DFT results

crystal	symmetry	case	theory	remark	result	experiment
Ge3Si5	No. 156	-1% biaxial strain in the (0001) plane	HSE06	-	calculated bandgap energy 0.8 eV	-
rutile SnO2	No. 136	+1.5% uniaxial strain along [100]	rigid-ion Morse (force field)	-	lowest zone-center optical phonon frequency (negative if imaginary) 171.3 cm⁻¹	-
Ag6InSn	No. 123	+2% uniaxial strain along [001], other dimensions held	SevenNet-0 (machine-learned potential)	-	E_strain 2.038 meV/atom; stress along the uniaxial loading direction (positive for tension) 1.655 GPa	-
CdZnS2	No. 115	-	GW (G₀W₀@PBE)	-	calculated bandgap energy 2.3 eV	-
HfZrSi2O8	No. 119	-	PBE	doubtful	electron effective mass 2.13 mₑ	-
Ga2PSb	No. 156	-	r2SCAN	-	cell volume per atom 24 Å^3/atom	-
BaPbSn2O6	No. 123	-0.8% uniaxial strain along [110]	MACE-MPA-0 (machine-learned potential)	-	E_strain 0.585 meV/atom; stress along the uniaxial loading direction (positive for tension) -1.640 GPa	-
TaVO5	Pmn21	+1.5% biaxial strain in the (100) plane	PBE	-	E_strain 3.828 meV/atom; mean biaxial stress (tension positive) 2.901 GPa	-
CoCu2Al	P3m1	at 10 GPa	PBEsol	-	total magnetic moment per atom 0.2 μ_B/atom	-
TiV2NbO8	No. 35	-	SCAN	-	calculated bandgap energy 0.0 eV	-
Ni3S2	No. 155	+1.5% biaxial strain in the (0001) plane	MACE-MPA-0 (machine-learned potential)	-	cell volume per atom 14 Å^3/atom	unstrained Ni3S2 (R32): volume = 13.60 Å³/atom (diffraction)
MgCdTe2	P-4m2	-1.2% uniaxial strain along [001]	PBEsol	-	cell volume per atom 34 Å^3/atom	-
SrAlGe	No. 187	-	MACE-MPA-0 (machine-learned potential)	-	ΔHf -0.5 eV/atom	-
fluorite CdF2	Fm-3m	-	PBEsol	-	calculated density 6.428 g/cm³; mean distance to the closest neighbouring atom 2.328 Å; lattice parameter a 5.376 Å; avg. NN distance at the Cd site (8 neighbors) 2.328 Å	density = 6.33 g/cm³ (298 K), a = 5.39 Å (cF12)
NiIn2	No. 140	-	SevenNet-0 (machine-learned potential)	-	ΔHf -0.2 eV/atom	-
ZrSnS2Se2	Cm	+1.2% biaxial strain in the (100) plane	LDA	-	cell volume per atom 23 Å^3/atom	-